How well do first-principles methods describe HoCu2Si2 (I4/mmm)?

Lattice constant a. Calculations give 3.923 Å with PBEsol. Experiment gives 3.952 Å (293 K, neutron powder diffraction) and 3.951 Å (ThCr2Si2 type, powder, 300 K, X-ray diffraction).

Lattice constant c. Calculations give 9.882 Å with PBEsol. In the lab it is 9.972 Å (ThCr2Si2 type, powder, 300 K, X-ray diffraction).